First-principles data

When Y2La2ON3 in Pm is calculated with BEEF-vdW, the computed band gap is 0.0 eV.

We ran SevenNet-l3i5 (machine-learned potential) on the niobium tungsten ruthenium silicide NbWRu₆Si₄ in I4/mmm and found that its energy of formation is -0.5 eV per atom.

When the lanthanum manganese cobalt germanide LaMnCoGe₂ in I-4m2 is calculated with r²SCAN+rVV10, the density of states within about 0.4 eV of the Fermi level is 0.629 states/eV per atom, the spin polarisation near the Fermi level is -25.96 % and the largest spin moment on one atom is 3.688 μB.

When SrCaF4 in P4/mmm is calculated with r2SCAN meta-GGA, the lattice constant a is 3.970 Å, the lattice constant c is 5.654 Å, the density is 3.796 g/cm³ and the mean distance to the nearest neighbour is 2.411 Å.

We ran DFT (PBEsol) on Fe4SbAs in Imma and found that its lattice constant a is 5.351 Å, its lattice constant b is 5.368 Å, its lattice constant c is 11.62 Å, its density is 8.358 g/cm³, its mean distance to the nearest neighbour is 2.456 Å and its mean distance from Sb to its 9 nearest neighbours is 2.635 Å.

We ran HSE06 hybrid DFT on the strontium gold germanide SrAu₂Ge₂ in I4/mmm and found that its density of states within about 0.2 eV of the Fermi level is 0.357 states/eV per atom.

We ran DFT (PBEsol) on the lithium strontium thallium chloride LiSrTlCl₆ in P312 and found that its hole mass (harmonic mean over directions) is 1.321 m_e, its shear modulus (Hill average) is 4.23 GPa, its Young's modulus (Hill average) is 11.86 GPa, its elastic constant C11 is 33.10 GPa and its elastic constant C12 is 19.16 GPa.

We ran PET-MAD-S 1.6 (machine-learned potential) on CsPbBiF6 in P312 and found that its lowest optical phonon at the zone centre (negative if imaginary) is -80.09 cm⁻¹.

We ran HSE06+D3(BJ) on the magnesium gold fluoride MgAu₂F₈ in C2/m (biaxially strained by -4.5% in the (001) plane) (remark: without LO-TO splitting) and found that its top optical phonon is 692 cm⁻¹.

We ran MACE-MPA-0 (machine-learned potential) on Lu2S2Te in Immm (remark: without LO-TO splitting) and found that its top optical phonon is 282 cm⁻¹.

When ZnSnPAs in R3m is calculated with DFT-LDA, the lowest optical phonon at the zone centre (negative if imaginary) is 55.50 cm⁻¹.

We ran r2SCAN meta-GGA on the Ag-Ni compound AgNi₇ in P4/mmm and found that its net moment is 0.6 μB per atom.

When SnPb₂SiO₈ in C2/m is calculated with MS-PBEl (remark: doubtful: it includes the strain energy of another functional's geometry), the energy of formation is -1.3 eV per atom.

When Sc₃As₂S in Immm (at 10 gigapascals) is calculated with r2SCAN meta-GGA, the longest distance from Sc to its first shell of neighbours is 2.628 Å and the change in volume is -8.421 %.

We ran DFT-LDA on the Ir-Al compound IrAl in P4/mmm and found that its volume is 13 Å³ per atom.

When the calcium cadmium tin oxide CaCdSn₂O₆ in Imm2 (constrained to the CaMgSn₂O₆ lattice) is calculated with DFT (PBEsol), the computed band gap is 1.8 eV.

We ran HSE06 hybrid DFT on TaTi₂C₂N in P3m1 and found that its computed band gap is 0.0 eV.

When the Ba-Sr-Ca-Zn compound BaSrCa₂Zn in P4/mmm is calculated with PET-OMat-S (machine-learned potential), the lowest optical phonon at the zone centre (negative if imaginary) is 23.41 cm⁻¹.

We ran MACE-MPA-0 (machine-learned potential) on the rhodium zinc silicide Rh₂ZnSi in P4/mmm and found that its energy of formation is -0.7 eV per atom.

When TiTe2 in P63mc is calculated with r²SCAN+D3(BJ), the volume is 28 Å³ per atom. When TiTe2 (P-3m1) is measured, the volume is 26.76 Å³/atom (diffraction).

When the Mn-Ga compound MnGa in Pm-3m is calculated with DFT (PBEsol) (remark: without LO-TO splitting), the top optical phonon is 263 cm⁻¹.

We ran DFT (PBEsol) on BePbZn2S4 in I-42m (on the lattice of BeHgZn2S4) (remark: without LO-TO splitting) and found that its top optical phonon is 601 cm⁻¹.

When the Hf-Mg compound HfMg in P4/nmm (constrained to the HfCd lattice) is calculated with HSE06 hybrid DFT, the computed band gap is 0.0 eV.

We ran r2SCAN meta-GGA on the magnesium osmium oxide MgOsO₄ in Pnc2 and found that its volume is 11 Å³ per atom.